Pd2Hg5 [No. 72] was studied in r²SCAN, where its formation enthalpy equals -0.04 eV/atom.
Within band alignment in G0W0 (on r²SCAN's bands), the (0001) CaBi2O6 surface [No. 162] is found to have a G0W0 ionization potential of the most stable surface of 7.43 eV and a G0W0 electron affinity of 4.51 eV.
Y4Sb3Te [No. 47] was studied in r²SCAN+rVV10, where its magnetic moment per atom equals 0.00 μ_B/atom.
K4Hg2PoSe [No. 166] was studied in r²SCAN+rVV10, where its calculated bandgap energy equals 1.91 eV.
the (111) orthorhombic CaGeO3 perovskite surface was studied in r²SCAN, where its surface energy σ equals 1.19 J m⁻².
In the lab, CaTe (Fm-3m) shows a volume of 31.93 Å³/atom (diffraction). Within r²SCAN+rVV10, CaTe [No. 194] is found to have an atomic volume of 32.3 Å3/atom.
In experiments on Fe2O3 (hematite, R-3c), the bulk modulus is 228 GPa (diamond-anvil XRD). Fe2O3 [C2/m] was studied in r²SCAN+U, where its bulk elastic modulus equals 163 GPa.
CaPbZnGa2GeO8 [No. 7] was studied in r²SCAN, where its formation enthalpy equals -2.03 eV/atom.
the (10-10) GaAl7Sb8 surface [No. 156] was studied in r²SCAN, where its surface energy σ equals 0.54 J m⁻².
Within r²SCAN+rVV10, SrLaAsTe [R3m] is found to have a bulk elastic modulus of 50 GPa.
Within r²SCAN+rVV10, AlRhBr2Cl4 [P-1] is found to have an atomic volume of 25.7 Å3/atom.
Within GGA-PBEsol, MgNiGa [No. 129] is found to have an atomic volume of 15.7 Å3/atom.
the (0001) Sc2TaC2 surface [No. 164] was studied in r²SCAN, where its work function Φ equals 4.35 eV.
Within the study of a defect (r²SCAN, against HSE06's band edges, with one trapped carrier's self-interaction removed), Be_B in BiAl(BO3)2 [No. 148] is found to have a defect formation energy at mid-gap under the most favorable growth conditions of 0.20 eV.
Ni2Cu2Be3Si [No. 224] was studied in r²SCAN, where its shear modulus equals 77 GPa and its Young's modulus (Y) equals 203 GPa.
BaIn2SiSe2S4 [No. 1] was studied in HSE06+D3, where its calculated Eg (direct) equals 3.13 eV, its calculated Eg^SOC equals 2.99 eV, its density equals 4.52 g cm⁻³ and its energy above the lowest-energy combination of other phases equals -2 meV per atom.
Within HSE06, ZnTa2O6 [No. 60] is found to have a magnetic moment per atom of 0.00 μ_B/atom.
Ga33O47 [No. 6] was studied in r²SCAN, where its shear modulus equals 72 GPa and its Young's modulus (Y) equals 188 GPa.
Within r²SCAN, Nb10O23 [No. 2] is found to have a formation enthalpy of -2.85 eV/atom.
Within GGA-PBEsol, CsMo20Sb8P16 [P-6m2] is found to have a density of 6.92 g cm⁻³, an energy above the lowest-energy combination of other phases of 26 meV per atom and a density of states at the Fermi level of 0.53 per eV per atom.
CrVO5 [No. 11] was studied in r²SCAN+U+rVV10, where its formation enthalpy equals -1.94 eV/atom.
Within r²SCAN+rVV10, Cs3Sr2Ta3O10 [No. 87] is found to have an atomic volume of 24.0 Å3/atom.
In experiments on LaB3O6 (C2/c), the volume is 10.53 Å³/atom (diffraction). LaB3O6 [No. 15] was studied in HSE06, where its atomic volume equals 10.6 Å3/atom.
Within the study of a defect (r²SCAN, against HSE06's band edges), H_i in LaTmO2Te [No. 107] is found to have a defect formation energy at mid-gap under the most favorable growth conditions of 1.36 eV and an E_f(H_i⁺, EF = E_VBM) of 0.91 eV.
SnSi9 [P2/c] was studied in HSE06, where its calculated bandgap energy equals 1.04 eV.
Within r²SCAN+rVV10, Cs2LaSb4O12Cl [R-3] is found to have a density of 4.99 g cm⁻³, an energy above the lowest-energy combination of other phases of -1 meV per atom and an E_coh of 4.67 eV/atom.
Within r²SCAN, Li4AlB8 [No. 139] is found to have a magnetic moment per atom of 0.00 μ_B/atom.
Within r²SCAN+rVV10, Ni12GaTe20Cl3 [No. 12] is found to have an atomic volume of 23.8 Å3/atom.
Within HSE06, Y2O2Te [P-3m1] is found to have a calculated bandgap energy of 1.50 eV.
Within r²SCAN+rVV10, Zn4In3Ga3As6Te4 [No. 7] is found to have a density of 5.61 g cm⁻³, an energy above the lowest-energy combination of other phases of 18 meV per atom and an E_coh of 3.04 eV/atom.
Within HSE06 with spin-orbit coupling, BeSi3As2 [No. 36] is found to have a calculated bandgap energy of 1.22 eV.
Within HSE06, MgTiTeO6 [No. 150] is found to have a calculated bandgap energy of 4.11 eV.